Simulation summary

| Compound | Space group | measured | Theory | Remark | E_form [eV atom⁻¹] |
|---|---|---|---|---|---|
| mercury carbide (Hg2C) | Fm-3m | - | GGA-PBEsol | - | 1.52 |
| iron arsenide (Fe3As) | Pm-3n | - | HSE | - | -0.15 |
| Pd-Cu-Au-In compound PdCuAuIn | Pmmm | - | r²SCAN | - | -0.28 |
| Cu-Fe-Pt compound CuFe8Pt | Cmmm | - | GGA-PBEsol | - | 0.02 |
| Y-Ni-Zn compound Y3Ni4Zn2 | C2/m | - | GGA-PBEsol | - | -0.33 |
| titanium vanadium sulfide (TiVS2) | P312 | - | SCAN | doubtful: it includes the strain energy of another functional's geometry | -1.29 |
| AsVO4 | I41/a | - | WC | doubtful: it includes the strain energy of another functional's geometry | -1.68 |
| sodium uranium fluoride (Na2UF8) | I4/mmm | - | GGA-PBEsol | - | -3.11 |
| Zr4SnC2Sb | P-6m2 | - | r²SCAN | - | -0.92 |
| Y-Ni-Cu compound Y2NiCu | P21/m | - | GGA-PBEsol | - | -0.34 |
| As2Sb2Se3Te3 | Pm | - | GGA-PBEsol | - | 0.02 |
| ordered InHf0.5Zr0.5F5 | Cm | - | r²SCAN | doubtful: it includes the strain energy of another functional's geometry | -3.38 |
| titanium niobium carbide (TiNb3C3) | R3m | - | r²SCAN | - | -0.71 |
| W3TiSe8 | P-6m2 | - | rev-vdW-DF2 | - | -0.66 |
| C20H18N4 | P-1 | - | rVV10 | - | -0.06 |
| Sc-Pd-Ga compound Sc3Pd2Ga4 | P-6 | - | GGA-PBEsol | - | -0.83 |
| sodium silver manganese hydride (NaAgMnH6) | F-43m | - | GGA-PBEsol | - | 0.13 |
| BaScCoO6 | P312 | - | GGA-PBEsol | - | -1.70 |
| silver bismuth antimonide (Ag8Bi2Sb) | C2/m | - | MS0 | doubtful: it includes the strain energy of another functional's geometry | 0.11 |
| HfAlScMgO6 | R3 | - | MACE-MPA-0 (machine-learned potential) | - | -3.34 |
| Ba8Te3SeH8 | C2/m | - | N12 | doubtful: it includes the strain energy of another functional's geometry | -0.88 |
| AlZn2NO2 | Cmc21 | - | WC | doubtful: it includes the strain energy of another functional's geometry | -1.52 |
| AuCu3 | Pmm2 | AuCu3 (Pm-3m): formation enthalpy -29 kJ/mol (320 K) | PET-OMAD-S (machine-learned potential) | - | 0.00 |
| CSi3 | P-4m2 | - | RPA@r2SCAN | - | 0.18 |
| ReCr8 | I4/mmm | - | LDA | doubtful: it includes the strain energy of another functional's geometry | 0.03 |
| Pb3SeTe2 | I4/mmm | - | WC | - | -0.40 |
| Cd6S2Se3Te | Cm | - | MACE-MPA-0 (machine-learned potential) | - | -0.60 |
| NaLiHfF6 | P312 | - | r²SCAN | - | -3.73 |
| Ca-Hf-Nb-Ir compound Ca2HfNb3Ir4 | C222 | - | vdW-DF-cx | doubtful: it includes the strain energy of another functional's geometry | -0.47 |
| Au-Ag-Cu-In compound Au2AgCu2In | P-6m2 | - | r²SCAN | - | -0.01 |
| CaAg2GeO4 | I222 | - | SevenNet-0 (machine-learned potential) | - | -1.41 |
| ordered WTe1.75Se0.25 | Cm | - | r2SCAN+rVV10 | - | -0.14 |